Simulation summary

SnSi11 (#8) | DFT-PBE | volume: 21.5 Å³ per atom
FeCo2Ni3 (#12) | DFT (LDA) | magnetic moment: 1.27 μB per atom
Zr3GeO8 (#121), [110] axis strained uniaxially by -1% | rigid-ion Morse (force field) | energy relative to the unstrained cell: 0.676 meV/atom | uniaxial stress, positive in tension: -1.974 GPa
cubic MgTi2O4, (001) plane strained biaxially by -1.6% | DFT (r2SCAN) | volume: 10.7 Å³ per atom
Hg2AuBi (F-43m), at 1.5 GPa | DFT (r2SCAN) | density of states within about 0.2 eV of the Fermi level: 0.502 states/eV per atom | mean Fermi velocity: 8.299 10⁵ m/s
ordered HfSi0.5Ge0.5 (#47) | DFT (r2SCAN) (remark: doubtful) | mean Fermi velocity: 4.999 10⁵ m/s
SrHfRu2Ge2 (#31) | DFT-PBE | lattice constant a: 4.429 Å | lattice constant b: 7.405 Å | lattice constant c: 7.128 Å | density: 8.716 g/cm³ | mean distance to the nearest neighbour: 2.612 Å | shortest distance from Ru to its first shell of neighbours: 2.495 Å
cubic Laves phase CaAl2, pressure: 2 GPa | DFT-PBEsol (remark: without LO-TO splitting) | highest zone-center phonon: 381 cm⁻¹
LFP (LiFePO4) (#82), antiferromagnetic order between adjacent (110) planes | DFT-PBEsol | largest spin moment on one atom: 3.460 μB | energy relative to the ferromagnetic start: -8.26 meV per Fe atom; vs experiment: LiFePO4 (olivine, orthorhombic, Pnma): ordered moment = 4.09 μB (for Fe, quoted from earlier work)
Ca2Ag2CTe (P-6m2) | LAK | calculated band gap: 0.00 eV
Hf2Zr3N5 (R-3m), -0.5% uniaxial strain along [010] | DFT-PBE | lattice constant a: 3.234 Å | lattice constant c: 39.70 Å | density: 9.734 g/cm³ | mean distance to the nearest neighbour: 2.273 Å | shortest distance from Zr to its first shell of neighbours: 2.288 Å | longest distance from Zr to its first shell of neighbours: 2.318 Å
Pb2Hg3SeTe4 (#44) | DFT (r2SCAN) | formation energy: -0.25 eV per atom
magnesium germanium nitride (MgGeN2) (#160), (0001) plane strained biaxially by -0.75% | revPBE+D3(BJ) | calculated smallest direct gap: 0.414 eV; vs experiment: MgGeN2 (Pna21): band gap = 4.28 eV (film, optical transmittance)
Sc4AlN5 (R-3m), +2.4% shear strain between [11-20] and [1-100] | DFT-PBE | energy relative to the unstrained cell: 2.924 meV/atom | shear stress: 3.565 GPa
CSi2O6 (#5) | MACE-MPA-0 (machine-learned potential) | lowest optical phonon at the zone centre (negative if imaginary): 132.6 cm⁻¹
Nb4S3O5, free-standing 2D crystal | DFT-PBEsol (remark: without LO-TO splitting) | highest zone-center phonon: 664 cm⁻¹
KLaRuO4 (#107), (001) plane strained biaxially by +1.5% | DFT-PBEsol | density of states at the Fermi level: 0.627 states/eV per atom | energy relative to the unstrained cell: 5.571 meV/atom | mean in-plane stress, positive in tension: 4.614 GPa
YMg3Si2 (P6/mmm) | DFT-PBEsol | density of states within about 0.2 eV of the Fermi level: 0.454 states/eV per atom
Be3MnCoZn3 (#115), shear strain of +4.5% between the [110] and [001] directions | DFT (r2SCAN) | density of states within about 0.2 eV of the Fermi level: 0.402 states/eV per atom | spin polarisation near the Fermi level: -18.90 % | largest spin moment on one atom: 2.999 μB
SnGe7Si2 (R3m), +0.75% biaxial strain in the (0001) plane | PET-OMat-S (machine-learned potential) | energy relative to the unstrained cell: 1.120 meV/atom | mean in-plane stress, positive in tension: 0.983 GPa
MgInAlO4 (Imma) | r2SCAN+D3(BJ) | hole mass (harmonic mean over directions): 1.424 m_e
CuPt-ordered In0.5Ga0.5P, pressure: 3 GPa | HSE06@PBE | calculated smallest direct gap: 1.687 eV; vs experiment: In0.5Ga0.5P (CuPt-ordered, R3m) at ambient pressure: band gap = 1.85 eV (298 K, ordered alloy, smallest gap observed)
SrTlCr2F11 (#87) | PBE+U | formation energy: -2.85 eV per atom
SnReS2Se2 (#156) | PBE+D3(BJ) | formation energy: -0.15 eV per atom
tungsten disulphide (WS2) (#194), (0001) plane strained biaxially by +2.4% | PBE+D3(BJ) | energy relative to the unstrained cell: 17.58 meV/atom | mean in-plane stress, positive in tension: 6.677 GPa
LiInSn2O6 (R3) | SevenNet-0 (machine-learned potential) | elastic constant C44: 43.40 GPa | Poisson's ratio (Hill average): 0.302 | longitudinal speed of sound in a polycrystal: 5.453 km/s | transverse speed of sound in a polycrystal: 2.902 km/s | elastic Debye temperature: 416.8 K
YPbPSe (P4/mmm) | DFT (r2SCAN) (remark: doubtful: it includes the strain energy of another functional's geometry) | formation energy: -1.18 eV per atom
InAlAsBi (#160) | DFT-PBE (remark: doubtful) | elastic constant C44: 19.82 GPa | Poisson's ratio (Hill average): 0.279 | longitudinal speed of sound in a polycrystal: 3.584 km/s | transverse speed of sound in a polycrystal: 1.984 km/s | elastic Debye temperature: 208.8 K
LaAu3Al7 (#167) | DFT-PBE | density of states within about 0.4 eV of the Fermi level: 0.208 states/eV per atom
Ca2RuSnO6 (#123) | DFT-PBE | volume: 12.8 Å³ per atom
PbHfO2S (#123) | TASK | calculated band gap: 2.40 eV
Ba2SrTi3O9 (#38), (001) plane strained biaxially by +2.4% | MACE-MPA-0+D3(BJ) (machine-learned potential) | volume: 13.2 Å³ per atom